First-principles data

B2 ZnCu | vdW-DF3-opt2 | second-order elastic constant C33: 130 GPa | second-order elastic constant C44: 84.2 GPa | second-order elastic constant C66: 84.2 GPa; vs experiment: C44 82.4 GPa (298 K, adiabatic)
orthorhombic beryllium silicon nitride [Pna2_1] | BEEF-vdW | second-order elastic constant C33: 508 GPa | second-order elastic constant C44: 157 GPa | second-order elastic constant C66: 186 GPa
tungsten tetraboride (WB4) [P6_3/mmc] | SCAN | second-order elastic constant C33: 1020 GPa | second-order elastic constant C44: 158 GPa | second-order elastic constant C66: 226 GPa
In2HgTe4 [I-42m] | r2SCANh | second-order elastic constant C33: 38.2 GPa | second-order elastic constant C44: 18.4 GPa | second-order elastic constant C66: 25.8 GPa; vs experiment: C33 44.7 GPa (defect stannite, single crystal, 77 K, ultrasonic), C44 21.4 GPa (defect stannite, single crystal, 77 K, ultrasonic), C66 24.1 GPa (defect stannite, single crystal, ultrasonic pulse superposition)
AlB2-type titanium diboride [P6/mmm] | PBE0 | second-order elastic constant C33: 500 GPa | second-order elastic constant C44: 282 GPa | second-order elastic constant C66: 312 GPa; vs experiment: C33 440 GPa (single crystal), C44 260 GPa (single crystal, dynamic resonance), C66 302.7 GPa (resonant ultrasound spectroscopy)
wurtzite CdSe [P63mc] | PBE0 | second-order elastic constant C33: 82.0 GPa | second-order elastic constant C44: 14.2 GPa | second-order elastic constant C66: 15.8 GPa; vs experiment: C33 84.5 GPa (at room temperature, on a single crystal), C44 13.15 GPa (single crystal, 300 K), C66 14.4 GPa (wurtzite, single crystal)
palladium (Pd) [Fm-3m] | vdW-DF3-opt2 | second-order elastic constant C33: 218 GPa | second-order elastic constant C44: 71.6 GPa | second-order elastic constant C66: 71.6 GPa; vs experiment: C44 71.7 GPa (single crystal)
monoclinic copper germanium sulfide | PBE+D3 | second-order elastic constant C33: 139 GPa | second-order elastic constant C44: 28.0 GPa | second-order elastic constant C66: 39.7 GPa
sylvanite AuAgTe4 | revPBE+D3 | second-order elastic constant C33: 115 GPa | second-order elastic constant C44: 19.9 GPa | second-order elastic constant C66: 50.3 GPa
AlB2-type scandium diboride | DFT-PBEsol | second-order elastic constant C33: 387 GPa | second-order elastic constant C44: 195 GPa | second-order elastic constant C66: 233 GPa
cubic Hf3N4 [I-43d] | OFR2 | second-order elastic constant C33: 455 GPa | second-order elastic constant C44: 133 GPa | second-order elastic constant C66: 133 GPa
bismuth zinc oxyborate (Bi2ZnB2O7) [Pba2] | optB88-vdW | second-order elastic constant C33: 170 GPa | second-order elastic constant C44: 55.7 GPa | second-order elastic constant C66: 45.4 GPa
hexagonal tungsten carbide | OFR2 | second-order elastic constant C33: 958 GPa | second-order elastic constant C44: 307 GPa | second-order elastic constant C66: 237 GPa; vs experiment: C33 972 GPa (single crystal, ultrasonic pulse-echo), C44 328 GPa (single crystal, ultrasonic pulse-echo)
Fe7C3 [Pnma] | DFT-PBEsol | second-order elastic constant C33: 458 GPa | second-order elastic constant C44: 129 GPa | second-order elastic constant C66: 67.3 GPa
AlLiSi2O6 [C2/c] | rVV10 | second-order elastic constant C33: 261 GPa | second-order elastic constant C44: 95.1 GPa | second-order elastic constant C66: 70.9 GPa
CaCu5-type lanthanum pentanickel | vdW-DF2 | second-order elastic constant C33: 205 GPa | second-order elastic constant C44: 46.2 GPa | second-order elastic constant C66: 34.5 GPa; vs experiment: C33 230 GPa (hexagonal), C44 59.9 GPa (hexagonal)
europium (Eu) [Im-3m] | RPBE | second-order elastic constant C33: 18.0 GPa | second-order elastic constant C44: 15.7 GPa | second-order elastic constant C66: 2.2 GPa
brucite magnesium dihydroxide [P-3m1] | r2SCAN+D3 | second-order elastic constant C33: 81.4 GPa | second-order elastic constant C44: 32.1 GPa | second-order elastic constant C66: 64.2 GPa; vs experiment: C33 46.3 GPa (brucite, trigonal, single crystal, 300 K, Brillouin scattering), C44 21.7 GPa (brucite, trigonal, single crystal, 300 K, Brillouin scattering)
lithium metagermanate (Li2GeO3) [Cmc2_1] | r2SCAN+D3 | second-order elastic constant C33: 144 GPa | second-order elastic constant C44: 56.6 GPa | second-order elastic constant C66: 38.2 GPa
skutterudite Ru4LaSb12 | BLYP | second-order elastic constant C33: 154 GPa | second-order elastic constant C44: 35.3 GPa | second-order elastic constant C66: 35.3 GPa
alpha-Sn [Fd-3m] | BEEF-vdW | second-order elastic constant C33: 50.6 GPa | second-order elastic constant C44: 24.3 GPa | second-order elastic constant C66: 24.3 GPa; vs experiment: C44 36.2 GPa (gray tin)
hcp scandium [P6_3/mmc] | DFT (LDA) | second-order elastic constant C33: 113 GPa | second-order elastic constant C44: 34.7 GPa | second-order elastic constant C66: 37.0 GPa; vs experiment: C33 107 GPa (295 K, measured values compiled by Hearmon), C44 27.7 GPa (295 K, measured values compiled by Hearmon), C66 29.8 GPa (hcp, 300 K)
skutterudite Ru4LaP12 | optB86b-vdW | second-order elastic constant C33: 302 GPa | second-order elastic constant C44: 103 GPa | second-order elastic constant C66: 103 GPa
CaZn2 [Imma] | MS2 | second-order elastic constant C33: 73.7 GPa | second-order elastic constant C44: 26.6 GPa | second-order elastic constant C66: 19.4 GPa